First-principles data

KAlMo2O8 (space group No. 164) by DFT (PBE) => volume per atom 17 Å³/atom
TmNiAs (space group No. 216) by DFT (PBEsol) => volume per atom 18 Å³/atom
ordered MgS0.5Te0.5 (space group No. 156), -1% (11-20) biaxial strain by DFT (PBEsol) => volume per atom 27 Å³/atom
EuMoB3 (space group P21/m) by PBE+U => volume per atom 12 Å³/atom
ordered InP0.5As0.5 (space group No. 115), +0.8% (110) biaxial strain by DFT-LDA => volume per atom 26 Å³/atom
LaMnO3 (space group R-3c) by DFT (PBE) => volume per atom 12 Å³/atom; vs observed: volume = 11.80 Å³/atom (diffraction)
Au2BiInO4 (space group P-3m1) by r2SCAN meta-GGA => volume per atom 17 Å³/atom
Zr3Ge3N8 (space group No. 146), -1% (0001) biaxial strain by PET-MAD-S 1.6 (machine-learned potential) => volume per atom 12 Å³/atom
Mn3AgN (space group P-4m2), -2% biaxial strain in the (001) plane by DFT (PBEsol) => volume per atom 11 Å³/atom; vs observed: unstrained Mn3AgN (Pm-3m): volume = 12.99 Å³/atom (diffraction)
rock-salt HfN by DFT-LDA => volume per atom 11 Å³/atom; vs observed: volume = 11.53 Å³/atom (diffraction)
WMo3N2 (space group C2/m), -1% biaxial strain in the (010) plane by SevenNet-l3i5 (machine-learned potential) => volume per atom 12 Å³/atom
Rb2PtC2 (space group No. 164) by DFT-LDA => volume per atom 24 Å³/atom; vs observed: volume = 26.08 Å³/atom (diffraction)
BiSb3SeTe5 (space group No. 44), +0.75% (001) biaxial strain by PET-OMAD-S (machine-learned potential) => volume per atom 30 Å³/atom
ordered Ga0.5Al0.5As0.5Sb0.5 (space group No. 160), +1.6% (0001) biaxial strain by DFT (PBEsol) => volume per atom 27 Å³/atom
Sc2Ge2Te5 (space group No. 164) by rev-vdW-DF2 => volume per atom 29 Å³/atom
Hf3Nb3Al2C4 (space group No. 164), +1.5% strain applied along the [0001] axis by PET-MAD-S 1.6 (machine-learned potential) => volume per atom 14 Å³/atom
bromellite (BeO), +1% strain applied along the [11-20] axis by Tersoff (force field) => volume per atom 7 Å³/atom; vs observed: unstrained BeO (P63mc): volume = 6.90 Å³/atom (diffraction)
ordered Sn0.5Ge0.5 (space group No. 119) by r2SCAN meta-GGA => volume per atom 23 Å³/atom
ordered ZnSn0.5Ge0.5O3 (space group No. 146) by r2SCAN meta-GGA => volume per atom 10 Å³/atom
PtCuAl4 (space group No. 123) by rev-vdW-DF2 => volume per atom 17 Å³/atom
hcp Ru (space group P63/mmc), at 12 GPa by EAM (force field) => volume per atom 13 Å³/atom; vs observed: Ru (P63/mmc) at ambient pressure: volume = 13.55 Å³/atom (diffraction)
Fe5Co4Pt2Ni3 (space group No. 99), -1.5% strain applied along the [001] axis by SevenNet-l3i5 (machine-learned potential) (remark: doubtful: it relaxed to a cell whose proportions differ from the given one's by over 8%) => volume per atom 12 Å³/atom
CoNiGe4 (space group R-3m), +1% uniaxial strain along [0001] by SevenNet-l3i5 (machine-learned potential) => volume per atom 15 Å³/atom
ordered AgIn0.5Ga0.5S2 (space group No. 82) by DFT (PBE) => volume per atom 24 Å³/atom
Li2CuTlAs2 (space group No. 160), P = 10 GPa by DFT (PBEsol) => volume per atom 16 Å³/atom
L10 FePd (space group No. 123), AFM, alternating (110) planes by DFT (PBEsol) => volume per atom 13 Å³/atom
Ni (space group Im-3m) by r²SCAN+rVV10 => volume per atom 10 Å³/atom; vs observed: Ni (Fm-3m): volume = 10.94 Å³/atom (diffraction)
Ca2PbO4 (space group No. 55) by DFT (PBEsol) => volume per atom 14 Å³/atom; vs observed: volume = 13.73 Å³/atom (diffraction)
α-Co by DFT (PBEsol) => volume per atom 10 Å³/atom; vs observed: volume = 11.07 Å³/atom (diffraction)
WS3 (space group No. 191), P = 4 GPa by DFT (PBEsol) => volume per atom 26 Å³/atom
KScHf2O6 (space group No. 38) by MACE-MPA-0 (machine-learned potential) => volume per atom 14 Å³/atom
HgSTe4 (space group No. 59) by DFT (PBEsol) => volume per atom 30 Å³/atom